DFT results

Crystal, Symmetry, Case, Theory, Remark, Ionization potential [eV], experiment
In2S2Se (100), "C2, No. 5", d_slab = 4.9 Å, PBEsol+D3(BJ), -, 6.02, -
Al3NPSb (010), "Cm, No. 8", d_slab = 3.6 Å, r²SCAN, -, 5.78, -
3C-AlN (110), -, d_slab = 6.2 Å, LAK, -, 5.94, "AlN (P63mc): ionisation energy 9.5 eV (air-exposed epitaxial film, unchanged after sputter and anneal, synchrotron ARUPS)"
phase V Na2SO4 (001), -, d_slab = 12.5 Å, PBE, -, 6.98, -
GeSiO4, P21/c, "(010) surface, 6.5 Å film", vdW-DF-cx, -, 8.63, -
cubic GaN (110), -, d_slab = 9.5 Å, r²SCAN, -, 6.07, GaN (P63mc): ionisation energy 7.5 eV (p-type; sum of electron affinity and band gap)
rutile TiO2 (100), "P4_2/mnm, No. 136", d_slab = 4.6 Å, LDA, -, 8.17, "TiO2 (P42/mnm): ionisation energy 7.57 eV (single crystal, (001) face, UPS work function plus XPS valence-band edge)"
CaBrCl (110), "P2/m, No. 10", d_slab = 14.2 Å, PBEsol, -, 6.95, -
ordered Sb2Se1.5Te1.5 (010), "C2/m, No. 12", d_slab = 6.2 Å, PBE, -, 4.83, -
monoclinic ZrO2, P21/c, "(010) surface, 7.9 Å film", PBE, -, 3.69, -
ordered MgSn0.5Si0.5N2 (100), "I-4, No. 82", d_slab = 4.7 Å, PBEsol, -, 4.44, -
wurtzite ZnO, P63mc, "(10-10) surface, 11.2 Å film", r²SCAN, -, 5.89, ionisation energy 7.82 eV ((10-10) face)
LiAgCl2, P4/mmm, "(110) surface, 8.0 Å film", MS2, -, 4.91, -
Al2NP (11-20), "R3m, No. 160", d_slab = 5.2 Å, HSE06, -, 5.77, -
AlGaTlP3 (010), "Imm2, No. 44", d_slab = 8.0 Å, r2SCAN+D3(BJ), -, 5.41, -
BN, -, 2D slab, rVV10, -, 5.83, -
α-cristobalite SiO2 (100), -, d_slab = 7.5 Å, PBE, -, 8.16, SiO2 (amorphous): ionisation energy 9.4 eV
ordered Sc2Se0.5Te2.5, "Cm, No. 8", "2D slab, layer number N = 1", LDA, -, 5.65, -
PbCdSSe, R3m, "(11-20) surface, 6.3 Å film", PBE, -, 5.38, -
HAlSO, -, 2D slab, PBEsol, -, 5.66, -
InN (110), "F-43m, No. 216", d_slab = 7.1 Å, PBEsol, -, 5.36, -
In2S3 (0001), "R-3c, No. 167", d_slab = 6.0 Å, PBEsol, -, 5.92, -
chalcopyrite GaAgSe2 (110), -, d_slab = 6.4 Å, HSE06@PBE, -, 6.44, -
ordered InP0.6Sb0.4 (100), "Imm2, No. 44", d_slab = 6.5 Å, r²SCAN, -, 5.19, -
GeSb2Se4, "R3m, No. 160", "2D slab, layer number N = 1", rev-vdW-DF2, doubtful, 5.84, -
rutile HfO2 (001), -, d_slab = 8.1 Å, PBE, -, 5.21, -
ZnMg2O3 (100), "C2/m, No. 12", d_slab = 6.4 Å, HSE06@PBE, -, 6.56, -
zinc-blende CdTe, F-43m, "(110) surface, 14.0 Å film", r2SCAN+D4, -, 5.53, ionisation energy 5.78 eV ((110) face)
MgTe (10-10), "P6_3mc, No. 186", d_slab = 7.9 Å, LAK, -, 5.92, -
WS2, -, "neutral missing tungsten atom (VW) in a sheet, 36-atom supercell", HSEsol, -, 6.06, -
NbGaO4 (010), "Cmmm, No. 65", d_slab = 10.0 Å, PBE, -, 7.19, -
InI, Cmcm, "(001) surface, 7.0 Å film", LDA, -, 5.52, -